Computed values

cubic BN, +2.4% strain applied along the [001] axis / PET-MAD-S 1.6 (machine-learned potential) / mean phonon thermal conductivity κph at a temperature of 300 K 789.3 W m⁻¹ K⁻¹ / basal-plane (⊥ c) lattice thermal conductivity at T = 300 K 779.8 W m⁻¹ K⁻¹ / phonon thermal conductivity along the c-axis at 300 K 808.3 W m⁻¹ K⁻¹ / directionally averaged lattice thermal conductivity at 300 K without isotope scattering 1580 W m⁻¹ K⁻¹ [experiment: unstrained BN (cubic, F-43m): thermal conductivity 6 W/(cm K) (polycrystal); unstrained BN (zinc blende, F-43m): thermal conductivity 7.4 W/(cm K) (300 K, highest experimentally achieved)]
InGaP2 in Pmn21 / PET-MAD-S 1.6 (machine-learned potential) / mean phonon thermal conductivity κph at a temperature of 300 K 40.65 W m⁻¹ K⁻¹ / directionally averaged lattice thermal conductivity at 300 K without isotope scattering 41.52 W m⁻¹ K⁻¹
AlIn3N4 in #215 / PET-OMAD-S (machine-learned potential) / mean phonon thermal conductivity κph at a temperature of 300 K 60.27 W m⁻¹ K⁻¹ / directionally averaged lattice thermal conductivity at 300 K without isotope scattering 61.03 W m⁻¹ K⁻¹
ferroelectric LiNbO3, pressure: 12 GPa / PET-OMat-S (machine-learned potential) / mean phonon thermal conductivity κph at a temperature of 300 K 7.207 W m⁻¹ K⁻¹ / basal-plane (⊥ c) lattice thermal conductivity at T = 300 K 6.619 W m⁻¹ K⁻¹ / phonon thermal conductivity along the c-axis at 300 K 8.383 W m⁻¹ K⁻¹ / directionally averaged lattice thermal conductivity at 300 K without isotope scattering 7.223 W m⁻¹ K⁻¹ [experiment: LiNbO3 (R3c) at ambient pressure: thermal conductivity 4.2 W/(m K) (300 K), thermal conductivity 4.5 W/(m K) (single crystal, in the basal plane, 300 K), thermal conductivity 4.4 W/(m K) (single crystal, along c, 300 K)]
ScAlN2 in #156, -2.25% strain applied along the [11-20] axis / PET-MAD-S 1.6 (machine-learned potential) / mean phonon thermal conductivity κph at a temperature of 300 K 67.01 W m⁻¹ K⁻¹ / basal-plane (⊥ c) lattice thermal conductivity at T = 300 K 74.49 W m⁻¹ K⁻¹ / phonon thermal conductivity along the c-axis at 300 K 52.05 W m⁻¹ K⁻¹ / directionally averaged lattice thermal conductivity at 300 K without isotope scattering 67.04 W m⁻¹ K⁻¹
HgTe in F-43m / r2SCAN / mean phonon thermal conductivity κph at a temperature of 300 K 1.287 W m⁻¹ K⁻¹ / directionally averaged lattice thermal conductivity at 300 K without isotope scattering 1.290 W m⁻¹ K⁻¹ [experiment: thermal conductivity 2 W/(m K) (sphalerite, 300 K)]
MgCdZn2O4 in #38 / PBEsol (remark: doubtful: two programs disagree under PBEsol) / mean phonon thermal conductivity κph at a temperature of 300 K 8.392 W m⁻¹ K⁻¹ / directionally averaged lattice thermal conductivity at 300 K without isotope scattering 8.672 W m⁻¹ K⁻¹
ZnSiN2 in #160 / r2SCAN / mean phonon thermal conductivity κph at a temperature of 300 K 56.99 W m⁻¹ K⁻¹ / basal-plane (⊥ c) lattice thermal conductivity at T = 300 K 63.83 W m⁻¹ K⁻¹ / phonon thermal conductivity along the c-axis at 300 K 43.31 W m⁻¹ K⁻¹ / directionally averaged lattice thermal conductivity at 300 K without isotope scattering 65.39 W m⁻¹ K⁻¹
SnSiO4 in #65, +2% strain applied along the [001] axis / PET-OMat-S (machine-learned potential) / mean phonon thermal conductivity κph at a temperature of 300 K 15.10 W m⁻¹ K⁻¹ / directionally averaged lattice thermal conductivity at 300 K without isotope scattering 15.54 W m⁻¹ K⁻¹
AlGaN2 in #129, superlattice, 2/2 stacking / PBEsol / mean phonon thermal conductivity κph at a temperature of 300 K 17.40 W m⁻¹ K⁻¹ / basal-plane (⊥ c) lattice thermal conductivity at T = 300 K 19.17 W m⁻¹ K⁻¹ / phonon thermal conductivity along the c-axis at 300 K 13.88 W m⁻¹ K⁻¹ / directionally averaged lattice thermal conductivity at 300 K without isotope scattering 17.49 W m⁻¹ K⁻¹
ZnTe in #216 / PBEsol / mean phonon thermal conductivity κph at a temperature of 300 K 22.69 W m⁻¹ K⁻¹ / directionally averaged lattice thermal conductivity at 300 K without isotope scattering 23.96 W m⁻¹ K⁻¹ [experiment: thermal conductivity 0.18 W/(cm K) (cubic, 300 K)]
NaO in P63/mmc / r2SCAN / mean phonon thermal conductivity κph at a temperature of 300 K 3.805 W m⁻¹ K⁻¹ / basal-plane (⊥ c) lattice thermal conductivity at T = 300 K 4.361 W m⁻¹ K⁻¹ / phonon thermal conductivity along the c-axis at 300 K 2.692 W m⁻¹ K⁻¹ / directionally averaged lattice thermal conductivity at 300 K without isotope scattering 3.806 W m⁻¹ K⁻¹
Mg5ZnO6 in #187, +1% equibiaxial strain in (11-20) / r2SCAN / mean phonon thermal conductivity κph at a temperature of 300 K 28.89 W m⁻¹ K⁻¹ / basal-plane (⊥ c) lattice thermal conductivity at T = 300 K 28.57 W m⁻¹ K⁻¹ / phonon thermal conductivity along the c-axis at 300 K 29.54 W m⁻¹ K⁻¹ / directionally averaged lattice thermal conductivity at 300 K without isotope scattering 30.07 W m⁻¹ K⁻¹
2H-AuAlO2 / PET-OMat-S (machine-learned potential) / mean phonon thermal conductivity κph at a temperature of 300 K 33.43 W m⁻¹ K⁻¹ / basal-plane (⊥ c) lattice thermal conductivity at T = 300 K 34.54 W m⁻¹ K⁻¹ / phonon thermal conductivity along the c-axis at 300 K 31.21 W m⁻¹ K⁻¹ / directionally averaged lattice thermal conductivity at 300 K without isotope scattering 33.45 W m⁻¹ K⁻¹
In2Al2PAs3 in #160 / PET-OMAD-S (machine-learned potential) / mean phonon thermal conductivity κph at a temperature of 300 K 12.00 W m⁻¹ K⁻¹ / basal-plane (⊥ c) lattice thermal conductivity at T = 300 K 14.80 W m⁻¹ K⁻¹ / phonon thermal conductivity along the c-axis at 300 K 6.392 W m⁻¹ K⁻¹ / directionally averaged lattice thermal conductivity at 300 K without isotope scattering 12.00 W m⁻¹ K⁻¹
Al3PAs2 in P3m1, +1% uniaxial strain along [1-100] / PET-OMAD-S (machine-learned potential) / mean phonon thermal conductivity κph at a temperature of 300 K 42.93 W m⁻¹ K⁻¹ / basal-plane (⊥ c) lattice thermal conductivity at T = 300 K 47.86 W m⁻¹ K⁻¹ / phonon thermal conductivity along the c-axis at 300 K 33.07 W m⁻¹ K⁻¹ / directionally averaged lattice thermal conductivity at 300 K without isotope scattering 42.93 W m⁻¹ K⁻¹
Al4P2AsSb in #160, pressure: 4 GPa / PET-OMat-S (machine-learned potential) / mean phonon thermal conductivity κph at a temperature of 300 K 15.53 W m⁻¹ K⁻¹ / basal-plane (⊥ c) lattice thermal conductivity at T = 300 K 20.57 W m⁻¹ K⁻¹ / directionally averaged lattice thermal conductivity at 300 K without isotope scattering 15.58 W m⁻¹ K⁻¹
SnSi7 in Pmm2, at 0.5 GPa / PET-OMat-S (machine-learned potential) / mean phonon thermal conductivity κph at a temperature of 300 K 38.14 W m⁻¹ K⁻¹ / directionally averaged lattice thermal conductivity at 300 K without isotope scattering 40.96 W m⁻¹ K⁻¹
B3 BeTe / r2SCAN / mean phonon thermal conductivity κph at a temperature of 300 K 78.70 W m⁻¹ K⁻¹ / directionally averaged lattice thermal conductivity at 300 K without isotope scattering 159.9 W m⁻¹ K⁻¹
3C-SiC in #216, +1.5% equibiaxial strain in (110) / PET-MAD-S 1.6 (machine-learned potential) / mean phonon thermal conductivity κph at a temperature of 300 K 412.3 W m⁻¹ K⁻¹ / directionally averaged lattice thermal conductivity at 300 K without isotope scattering 463.6 W m⁻¹ K⁻¹ [experiment: unstrained SiC (β (cubic, 3C), F-43m): thermal conductivity 5 W/(cm K), or 500 W/(m K)]
α-SnS, +2% strain applied along the [001] axis / PET-OMat-S (machine-learned potential) / mean phonon thermal conductivity κph at a temperature of 300 K 1.731 W m⁻¹ K⁻¹ / directionally averaged lattice thermal conductivity at 300 K without isotope scattering 1.763 W m⁻¹ K⁻¹ [experiment: unstrained SnS (Pnma): thermal conductivity 1.918 W/(m K) (polycrystal, 99% dense, 323 K, total conductivity from thermal diffusivity)]
cadmoselite (CdSe) / r2SCAN / mean phonon thermal conductivity κph at a temperature of 300 K 8.026 W m⁻¹ K⁻¹ / basal-plane (⊥ c) lattice thermal conductivity at T = 300 K 7.773 W m⁻¹ K⁻¹ / phonon thermal conductivity along the c-axis at 300 K 8.533 W m⁻¹ K⁻¹ / directionally averaged lattice thermal conductivity at 300 K without isotope scattering 8.232 W m⁻¹ K⁻¹ [experiment: thermal conductivity 9 W/(m K) (300 K, approximate), thermal conductivity 6.2 W/(m K) (hexagonal, point group 6mm, single crystal, in the basal plane, 293 K), thermal conductivity 6.9 W/(m K) (hexagonal, single crystal, along c, undoped)]
cubic diamond (C), +2.4% strain applied along the [111] axis / PET-OMat-S (machine-learned potential) / mean phonon thermal conductivity κph at a temperature of 300 K 1973 W m⁻¹ K⁻¹ / basal-plane (⊥ c) lattice thermal conductivity at T = 300 K 2010 W m⁻¹ K⁻¹ / phonon thermal conductivity along the c-axis at 300 K 1897 W m⁻¹ K⁻¹ / directionally averaged lattice thermal conductivity at 300 K without isotope scattering 2779 W m⁻¹ K⁻¹ [experiment: unstrained C (diamond, Fd-3m): thermal conductivity 19.5 W/(cm K) (polycrystal, 298 K, CVD, 0.5 mm thick, 30 um grains, steady-state heat flow), thermal conductivity 2000 W/(m K), thermal conductivity 2000 W/(m K) (293 K)]
Ga3PAs2 in I-4m2, -1.2% biaxial strain in the (001) plane / PET-MAD-S 1.6+D3(BJ) (machine-learned potential) / mean phonon thermal conductivity κph at a temperature of 300 K 33.59 W m⁻¹ K⁻¹ / basal-plane (⊥ c) lattice thermal conductivity at T = 300 K 36.09 W m⁻¹ K⁻¹ / directionally averaged lattice thermal conductivity at 300 K without isotope scattering 34.28 W m⁻¹ K⁻¹